Calculated properties

PBE predicts that the (111) surface plane of silicon (Si) (H-capped slab of thickness 9.5 Å) has an E_vac − E_CBM of 3.69 eV.
PBEsol predicts that a neutral Ti vacancy in Ti2TaNbAl12 in Pmmm (32-atom cell) has a density of electronic states g(E) within roughly 0.4 eV on either side of the Fermi level of 0.332 states/eV per atom.
PBE0@PBE gives CdZnSSe in P3m1 a calculated VBM–CBM gap of 2.93 eV. Experimentally, Cd0.5Zn0.5S0.5Se0.5 (wurtzite, P63mc) has a band gap of 2.45 eV (film, 300 K, optical transmission).
SevenNet-0+D3(BJ) (machine-learned potential) predicts that a neutral native nitrogen interstitial (Nᵢ) in yttrium scandium indium nitride YSc₂In₃N₆ in P3m1 (relative to the pure elements, supercell of 36 atoms) has a defect formation energy of 1.79 eV.